First-principles data

| formula | symmetry | measured | functional | K<sub>0</sub> [GPa] |
|---|---|---|---|---|
| Li<sub>2</sub>GeO<sub>3</sub> | Cmc2<sub>1</sub> | - | vdW-DF-cx | 71 |
| Yb2Ti2O7 | Fd-3m | bulk modulus 219 GPa (high-pressure X-ray diffraction) | HSE06 | 211 |
| fcc Ca | Fm-3m | bulk modulus 17.2 GPa (fcc, 298 K, annealed) | HSE06 | 17 |
| rutile GeO2 | P42/mnm | bulk modulus 265 GPa (rutile, single crystal, isothermal, K' assumed 4, diamond anvil cell XRD) | optB88-vdW, Reuss's bound, as under hydrostatic pressure | 209 |
| ZnBi<sub>2</sub>B<sub>2</sub>O<sub>7</sub> | Pba2 | - | LDA | 115 |
| CdSb-type ZnSb | - | bulk modulus 54.75 GPa (single crystal, 300 K, Hill average of ultrasonic elastic constants) | MS2 | 58 |
| chalcopyrite-type ZnSiP<sub>2</sub> | - | bulk modulus 97.5 GPa (powder) | r2SCAN, Reuss's bound at 300 K | 91 |
| AlB2-type MgB<sub>2</sub> | - | bulk modulus 142.5 GPa (ceramic, resonant ultrasound spectroscopy) | AM05, Reuss's bound, as under hydrostatic pressure | 147 |